Calculated properties

* Ba2LaRuO6 [#2], at a pressure of 4 GPa: MS-B86bl (remark: not the ground state) largest atomic spin magnetic moment 2.028 μ_B; vs measured: Ba2LaRuO6 (P-1) at ambient pressure: ordered moment 1.96 μB (powder, for Ru, neutron diffraction)
* CsErS2 [R-3m]: LDA+U largest atomic spin magnetic moment 2.915 μ_B
* AgCuF6 [#149], under +3.6% shear between [11-20] and [1-100]: GGA-PBEsol largest atomic spin magnetic moment 0.620 μ_B, elastic strain energy 1.227 meV/atom, shear stress 0.911 GPa
* Ba2OsBiO6 [#148], uniaxial strain ∥ [1-100]: -0.75%: DFT-LDA (remark: not the ground state) largest atomic spin magnetic moment 1.784 μ_B
* CeZrPd2Sb2 [#12]: HSE largest atomic spin magnetic moment 0.989 μ_B
* corundum V2O3 [R-3c], -1% biaxial strain in the (11-20) plane: HSE (remark: doubtful: it relaxed to a cell whose proportions differ from the given one's by over 8%) largest atomic spin magnetic moment 1.665 μ_B, elastic strain energy 2.199 meV/atom, avg. in-plane stress (+ = tension) -3.528 GPa; vs measured: unstrained V2O3 (R-3c): ordered moment 1.2 μB (for V)
* Sr2CrSbO6 [#12]: HSE largest atomic spin magnetic moment 2.592 μ_B; vs measured: Sr2CrSbO6 (P-1): ordered moment 2.368 μB (for Cr, 2 K, neutron powder diffraction)
* NaRuO3 [#11]: HSE largest atomic spin magnetic moment 0.499 μ_B
* Sr2ScRuO6 [#225]: mBEEF (remark: not the ground state) largest atomic spin magnetic moment 2.043 μ_B; vs measured: Sr2ScRuO6 (P21/c): ordered moment 1.97 μB (for Ru, 3 K, neutron powder diffraction)
* LiFeF6 [R-3], on the lattice of LiOsF6: r²SCAN (remark: doubtful: two programs disagree under PBEsol) largest atomic spin magnetic moment 2.392 μ_B
* FeTaO4 [I-4m2]: PBEsol+U largest atomic spin magnetic moment 4.195 μ_B; vs measured: FeTaO4 (P42/mnm): ordered moment 2.96 μB (for Fe, 77 K)
* EuFCl [#129]: GGA-PBEsol largest atomic spin magnetic moment 6.787 μ_B